First-principles data

| Crystal | Space group | Case | Functional | Remark | Result | experimental value |
|---|---|---|---|---|---|---|
| trirutile magnesium tantalate | - | Co replacing Mg (CoMg), 1 in 4 | PBEsol0 | - | computed maximum bandgap in the neighbourhood of the Fermi energy 4.565 eV; computed HOMO-LUMO gap 4.565 eV; total spin magnetic moment of the cell 3 μ_B; largest local magnetic moment (spin contribution) 2.690 μ_B | undoped MgTa2O6 (P42/mnm): band gap 4.28 eV (absorption edge in optical transmission) |
| Mg3Nb6O11 | P-3m1 | Mo substituting for Mg (4-fold site), 1 in 6 | HSE06 | doubtful: the moment doesn't fit the electron count, so bands are partly filled on this k-mesh | computed maximum bandgap in the neighbourhood of the Fermi energy 0.483 eV; computed HOMO-LUMO gap 0.000 eV; total spin magnetic moment of the cell 1.5 μ_B; largest local magnetic moment (spin contribution) 1.768 μ_B | - |
| CdCoC₂O₆ | R-3, #148 | - | PBEsol | - | computed maximum bandgap in the neighbourhood of the Fermi energy 1.018 eV; computed HOMO-LUMO gap 0.198 eV | - |
| B8 barium monoxide | - | P replacing O (PO), 1 in 24 | r²SCAN | doubtful | computed maximum bandgap in the neighbourhood of the Fermi energy 1.194 eV | undoped BaO (Fm-3m): band gap 4.2 eV (single crystal) |